Task: estimate the r²SCAN result for K$_7$PuB$_{48}$ (Pm$\bar{3}$m).
Answer: mean atomic volume 10.5 Å³ per atom

Q: What does r2SCAN+rVV10 give for NOF$_3$ (P$\bar{3}$m1)?
A: The mean atomic volume is 13.5 Å³ per atom.

Task: estimate the r2SCAN+rVV10 result for PbSnTeSe (P4/nmm).
Answer: mean atomic volume 30.4 Å³ per atom

Measurements on Sc2CrC3 (Pbam) find a volume of 11.17 Å³/atom (diffraction).
Task: estimate the PBEsol result for Sc2CrC3 (P63/mmc).
Answer: mean atomic volume 10.9 Å³ per atom

Task: estimate the r²SCAN result for Ti$_8$CN$_6$ (Fm$\bar{3}$m).
Answer: mean atomic volume 10.2 Å³ per atom

Q: What does r²SCAN give for AcCoO$_3$ (Pm$\bar{3}$m)?
A: The mean atomic volume is 12.2 Å³ per atom.

Task: estimate the r²SCAN result for Zr2SbN (P63/mmc).
Answer: mean atomic volume 17.5 Å³ per atom

Task: estimate the HSE06 result for GeSi (P-6m2).
Answer: mean atomic volume 21.4 Å³ per atom

Task: estimate the r2SCAN+rVV10 result for SiNF$_7$ (R3m).
Answer: mean atomic volume 15.9 Å³ per atom

Q: What does HSE06 give for CaZnTaN$_3$ (Cc)?
A: The mean atomic volume is 14.5 Å³ per atom.

Task: estimate the HSE06 result for Ge$_{13}$Si$_4$ (Fd$\bar{3}$m).
Answer: mean atomic volume 25.5 Å³ per atom

Q: What does rev-vdW-DF2 give for AlS2 (R3m)?
A: The mean atomic volume is 18.1 Å³ per atom.